Q: What does WC give for trigonal Sn<sub>2</sub>Pb<sub>4</sub>Se<sub>5</sub>Te in P3m1, #156 (under 8 GPa pressure)?
A: The calculated energy gap is 0.00 eV.

Q: What does GGA-PBEsol give for tetragonal Ni<sub>2</sub>PtFe<sub>2</sub>Mn in P4mm, #99 (under biaxial strain of -1% in the (001) plane) (remark: doubtful)?
A: The total magnetic moment per atom is 0.00 μB/atom.

Q: What does r2SCAN-L give for monoclinic GaRe<sub>2</sub>C in C2/m, #12 (remark: doubtful: it includes the strain energy of another functional's geometry)?
A: The E − E(P63/mmc) is -23.40 meV atom⁻¹.

Task: estimate the rev-vdW-DF2 result for trigonal Ga<sub>2</sub>B<sub>2</sub>N<sub>3</sub>As in P3m1, #156 (under 6 GPa pressure).
Answer: mean atomic volume 11.2 A^3/atom

Task: estimate the GW (G0W0@r2SCAN) result for orthorhombic thallium lead trichloride (TlPbCl<sub>3</sub>) in Pnma, #62 (at the lattice parameters of TlPbBr<sub>3</sub>) (remark: doubtful: a control may not isolate what it is meant to, or may not be quite as described).
Answer: calculated energy gap 4.66 eV

Task: estimate the DFT-LDA result for trigonal MnMgTeO<sub>6</sub> in P312, #149 (under 4 GPa pressure) (remark: not the ground state).
Answer: mean atomic volume 10.1 A^3/atom

Q: What does HSE give for tetragonal Pu<sub>3</sub>Si<sub>2</sub> in P4/mbm, #127?
A: The density of electronic states g(E) within roughly 0.2 eV on either side of the Fermi level is 0.640 states/eV per atom, the spin polarization ratio near the Fermi energy is 44.88 % and the maximum spin magnetic moment on a single atom is 5.369 Bohr magnetons.

Task: estimate the GFN1-xTB (tight binding) result for cubic Ge<sub>7</sub>C in P-43m, #215 (under biaxial strain of -0.8% in the (111) plane).
Answer: density of electronic states g(E) within roughly 0.2 eV on either side of the Fermi level 0.092 states/eV per atom, total energy per atom referenced to zero strain 1.282 meV atom⁻¹ and average in-plane stress (σ<sub>xx</sub> + σ<sub>yy</sub>)/2 (tensile > 0) -1.222 GPa

Task: estimate the HSE result for tetragonal PtRu in P4/mmm, #123.
Answer: mean atomic volume 14.2 A^3/atom

Task: estimate the GGA-PBEsol result for ThCuPO in P4/nmm (+2% biaxial strain in the (110) plane).
Answer: mean atomic volume 15.6 A^3/atom

Task: estimate the DFT-LDA result for trigonal ordered WS<sub>1.75</sub>Te<sub>0.25</sub> in P3m1, #156.
Answer: calculated min. direct gap 0.805 eV

Task: estimate the GFN1-xTB (tight binding) result for monoclinic SnTi<sub>2</sub>ZrS<sub>8</sub> in C2/m, #12.
Answer: density of electronic states g(E) within roughly 0.4 eV on either side of the Fermi level 0.496 states/eV per atom, Hill-averaged shear modulus G<sub>H</sub> 19.97 GPa, E<sub>VRH</sub> 50.29 GPa, ν<sub>VRH</sub> 0.259, v<sub>L</sub> (polycrystal) 3.894 km/s and polycrystalline shear wave velocity 2.221 km/s

Task: estimate the r2SCAN-L result for tetragonal AlGaIr<sub>4</sub>Fe<sub>2</sub> in P4/mmm, #123.
Answer: total magnetic moment per atom 1.10 μB/atom

Task: estimate the r²SCAN result for LiCd2GaS4 in I-42m.
Answer: calculated energy gap 2.50 eV

Q: What does GGA-PBEsol give for Zr5FeZn4 in P4/mmm?
A: The elastic tensor component C<sub>44</sub> is 31.87 GPa, the ν<sub>VRH</sub> is 0.364, the v<sub>L</sub> (polycrystal) is 4.827 km/s, the polycrystalline shear wave velocity is 2.231 km/s and the Debye temperature Θ<sub>D</sub> from the average sound velocity is 288.9 K.

Task: estimate the r²SCAN result for CdZrO3 in Pnma.
Answer: CBM effective mass 0.37 m_0

Task: estimate the SevenNet-0 (machine-learned potential) result for orthorhombic Sc<sub>3</sub>MgO in Cmcm, #63 (remark: doubtful: it relaxed to a cell whose proportions differ from the given one's by over 8%).
Answer: Hill-averaged shear modulus G<sub>H</sub> 38.28 GPa, E<sub>VRH</sub> 100.9 GPa, E − E(Pm-3m) 97.58 meV atom⁻¹, ν<sub>VRH</sub> 0.317, v<sub>L</sub> (polycrystal) 6.636 km/s and polycrystalline shear wave velocity 3.433 km/s

Task: estimate the HSE result for orthorhombic ZnAl<sub>5</sub> in Pmma, #51 (remark: doubtful: the k-mesh, or the interpolation on it, may be too coarse).
Answer: density of electronic states g(E) within roughly 0.4 eV on either side of the Fermi level 0.316 states/eV per atom

In experiments on Cr (Im-3m), the volume is 11.99 Å³/atom (diffraction).
Task: estimate the DFT-LDA result for hcp Cr in P63/mmc.
Answer: mean atomic volume 11.2 A^3/atom

Task: estimate the vdW-DF3-opt2 result for orthorhombic ordered Ba<sub>0.25</sub>Ca<sub>0.75</sub>S in Cmmm, #65 (ordered P2/m structure) (remark: doubtful: it includes the strain energy of another functional's geometry).
Answer: energy difference ΔE with respect to the Cmmm ordered configuration -0.004 meV atom⁻¹

Q: What does r²SCAN give for trigonal In<sub>3</sub>NAs<sub>2</sub> in P3m1, #156 (under 1 GPa pressure)?
A: The unit-cell parameter a is 4.032 Å, the lattice parameter c is 20.08 Å, the density is 5.972 g/cm³, the mean distance to the closest neighbouring atom is 2.397 Å, the shortest In–X distance (X in the first shell) is 2.157 Å and the longest In–X distance (X = first-shell neighbor) is 2.635 Å.

Q: What does rev-vdW-DF2 give for triclinic C<sub>4</sub>H<sub>10</sub>N<sub>4</sub>Se<sub>2</sub> in P-1, #2 (under 4 GPa pressure)?
A: The CBM effective mass is 2.22 m_0.

Task: estimate the GGA-PBEsol result for Rb2PbI4 in C2/m.
Answer: calculated min. direct gap 2.513 eV

Q: What does DFT-LDA give for cubic AlMn<sub>4</sub>Ti in F-43m, #216 (under biaxial strain of -4.5% in the (111) plane)?
A: The density of electronic states g(E) within roughly 0.2 eV on either side of the Fermi level is 1.152 states/eV per atom.